First-principles data

Formula  Space group  System  Theory  Remark  Result  experimental value
InGaN2  Cm  -  GGA-PBE  doubtful  me* 0.10 m0  -
Al2GaInSb4  P1  P1 ordering, 58% unlike pairs  GGA-PBE  doubtful: the gap is so narrow that the bands may be inverted  hole eff. mass (directional harmonic avg.) 0.058 m0  -
Li2FeV3O10  Pm  -  PBE+U  -  E_form -2.19 eV atom⁻¹  -
AlCo  P2_13  uniaxially strained by +1% along [001]  r²SCAN  -  atomic volume 11.9 Å³/atom  -
Cd3Fe3VO8  C2/m  -  r²SCAN  -  net spin moment 0.19 μ_B/atom  -
MnCu6Fe2F18  P321  -  r²SCAN  -  net spin moment 0.41 μ_B/atom  -
Ti8Si5Ge3  C2/m  (100)-plane biaxial strain: -1%  RPBE  doubtful: the average over energy may be far from the value at the Fermi level itself, and can even change the other way  D(E) averaged from about 0.4 eV below to about 0.4 eV above EF 0.574 states/eV per atom  -
AlB3N4  Imm2  P = 1 GPa  r2SCAN+rVV10  -  computed energy band gap 2.95 eV  -
SnCuLu  P6_3mc  (10-10)-plane biaxial strain: -0.8%  GGA-PBE  -  D(E) averaged from about 0.2 eV below to about 0.2 eV above EF 0.153 states/eV per atom  -
marcasite-type RuSb2  Pnnm  -  GGA-PBE  -  bulk modulus B 116 GPa  -
Pb4GeSe3Te2  Cm  in the Pb4SnSe3Te2 lattice  HSE  -  computed energy band gap 0.77 eV  -
ZnTe  P6422  -  DFT-LDA  -  atomic volume 24.7 Å³/atom  ZnTe (F-43m): volume 28.22 Å³/atom (diffraction)